DFT results

With PBEsol, we obtain for DyCuNiGe2 [I-4m2, tetragonal] (under uniaxial strain of -1.5% in the [100] direction) a mean atomic volume of 15.9 Å^3/atom.
With PBEsol, we obtain for Zr6RuRh [I4/mmm] (-1.2% biaxial strain in the (001) plane) a mean atomic volume of 19.3 Å^3/atom.
Calculations on Mg2YAsO6 [R3] (R3 order with 100% unlike pairs) with mBEEF yield a mean atomic volume of 10.9 Å^3/atom.
With LDA, we obtain for Cu2GeSeS2 [Cc, monoclinic] a mean atomic volume of 18.9 Å^3/atom.
Calculations on InOBr [Pmmn, orthorhombic] with HSE06+D3(BJ) yield a mean atomic volume of 20.7 Å^3/atom.
Calculations on Er2TeS [R-3m, rhombohedral] with PBEsol yield a mean atomic volume of 24.5 Å^3/atom.
With rVV10, we obtain for NbW3S4Se4 [Imm2, orthorhombic] (under uniaxial strain of +2% in the [001] direction) a mean atomic volume of 20.6 Å^3/atom.
With HSE06, we obtain for Ni4CoAl5 [P4/mmm] a mean atomic volume of 11.6 Å^3/atom.
With r2SCAN+D3(BJ), we obtain for C34H30N4S2 [P-1, triclinic] a mean atomic volume of 9.6 Å^3/atom. As measured, it has a volume of 10.35 Å³/atom (293 K, diffraction).
Calculations on Ni3In [P63/mmc, hexagonal] (under uniaxial strain of -2.4% in the [0001] direction) with HSE06 (remark: doubtful) yield a mean atomic volume of 13.0 Å^3/atom.
Calculations on SrSn2Se3 [Immm, orthorhombic] (under uniaxial strain of -1.2% in the [010] direction) with r²SCAN yield a mean atomic volume of 28.5 Å^3/atom.
With r²SCAN, we obtain for CuAlSeTe [R3m, rhombohedral] a mean atomic volume of 24.7 Å^3/atom.